DFT results

Cd₂AlIn₃O₈ [R3̄m, no. 166] by MACE-MPA-0+D3(BJ) (machine-learned potential) => atomic volume 13.2 Å³/atom
W₃S₂Se₂Te₂ [P3m1, no. 156], biaxial ε∥ = -2%, (0001) plane by HSE06+D3(BJ) => atomic volume 19.3 Å³/atom
CaSnCl₄ [C2/m, no. 12] by rev-vdW-DF2 => atomic volume 28.6 Å³/atom
SrY₃Mg₄ [P4/mmm, no. 123] by mBEEF => atomic volume 29.5 Å³/atom
InAlPAs [P3m1, no. 156] by PBEsol+D3(BJ) => atomic volume 23.4 Å³/atom
Ba₂SnSTe₂Se [Immm, no. 71] by MS-PBEl => atomic volume 34.8 Å³/atom
KrF₂ (krypton difluoride) [Fm3̄m, no. 225], under 4 GPa by r²SCAN+D4 => atomic volume 16.5 Å³/atom
Ni₂BC [Pm, no. 6] by DFT-PBEsol => atomic volume 7.9 Å³/atom
Ta₂Nb₂Cr₆CoNi [P2/m, no. 10] by r²SCAN+rVV10 => atomic volume 13.3 Å³/atom
Sc₄SbTe₃ [Pmm2, no. 25] by DFT (r2SCAN) => atomic volume 25.8 Å³/atom
Y₄CuSeS₂ [P2/m, no. 10] by DFT (r2SCAN) => atomic volume 22.4 Å³/atom
Ba₄Cu₂Au [P1̄, no. 2], ordered, space group P1̄ by DFT (r2SCAN) => atomic volume 38.9 Å³/atom
Ag₄SiCO₆ [Pm, no. 6] by SCAN => atomic volume 12.4 Å³/atom
ScNbF₈ [Amm2, no. 38] by rev-vdW-DF2 => atomic volume 12.1 Å³/atom
monoclinic silver carbonate by DFT-PBEsol (remark: doubtful: it relaxed to a cell whose proportions differ from the given one's by over 8%) => atomic volume 12.3 Å³/atom; vs measured: volume = 12.57 Å³/atom (diffraction)
BaLa2O2 [I4/mmm] by optPBE-vdW => atomic volume 34.3 Å³/atom